DFT results

compound	space group	method	volume [Å³ per atom]	measured
NbSbSi	P4/nmm	DFT (r2SCAN)	18	-
AlCHf2 MAX phase	P63/mmc	DFT (r2SCAN)	17	-
CaF2-type NiSi2	-	DFT-PBEsol	13	volume = 13.17 Å³/atom (diffraction)
CGaNb3	Cmcm	DFT (r2SCAN)	15	-
C4Mn3NaO12	P-1	r²SCAN+U	10	-
BiCa2O6V	Cmc21	DFT (r2SCAN)	15	-
AlNb2Zn3	P63/mmc	DFT (r2SCAN)	15	-
Ga4GeS4	Pa-3	hybrid DFT (HSE06)	21	-